Simulation summary

| Compound | Symmetry | System | Theory | Remark | Result | experimental value |
|---|---|---|---|---|---|---|
| Ga | R-3m | - | DFT (PBEsol) | - | volume 17.7 Å³/atom | Ga (Cmcm): volume = 18.68 Å³/atom (257 K, diffraction) |
| Al6GaNSb6 | Cm | - | r2SCAN+D3(BJ) | doubtful: it includes the strain energy of another functional's geometry | energy of formation -0.22 eV/atom | - |
| CoCuRhW | F-43m | - | DFT (PBEsol) | - | lowest optical phonon at the zone centre (negative if imaginary) 154.5 cm⁻¹ | - |
| Ag2CuFeO8P2 | P-4 | - | DFT (PBEsol) | - | energy of formation -1.38 eV/atom | - |
| ST12 silicon | - | - | AM05 | - | median energy of the optical transitions 2.721 eV | - |
| AsB2N | P3m1 | - | rev-vdW-DF2 | - | density of states within about 0.4 eV of the Fermi level 0.208 states/eV per atom | - |
| Co2Ni4PdRu | Pmmm | - | OFR2 | - | net moment 0.89 μB/atom | - |
| Ag2ScAlS2Te2 | C2 | - | HSE06 hybrid DFT | - | energy of formation -0.85 eV/atom | - |
| HfSSe3Sn | Cm | - | HSE06 hybrid DFT | doubtful | calculated band gap 0.25 eV | - |
| In2HfC | P63/mmc | - | r2SCAN+SOC | - | density of states within about 0.2 eV of the Fermi level 0.816 states/eV per atom | - |
| CaMgO8Ti4 | Amm2 | - | DFT-LDA | - | density of states within about 0.4 eV of the Fermi level 0.428 states/eV per atom | - |
| V3FeAl2C2 | P3m1 | -1% biaxial strain in the (0001) plane | r2SCAN meta-GGA | - | net moment 0.23 μB/atom | - |
| PtS4W | R-3m | - | r2SCAN+rVV10 | - | calculated band gap 0.00 eV | - |
| C3Pb3Si4 | R3m | - | r2SCAN meta-GGA | doubtful | density of states within about 0.2 eV of the Fermi level 0.245 states/eV per atom | - |
| CsNaS2Zn | C2/c | uniaxial [100] strain of +3%, laterally clamped | MACE-MPA-0+D3(BJ) (machine-learned potential) | - | energy relative to the unstrained cell 2.842 meV/atom; uniaxial stress, positive in tension 1.146 GPa | - |
| NaCl-type plutonium monobismuthide | - | - | PBEsol+SOC | - | calculated band gap 0.00 eV | - |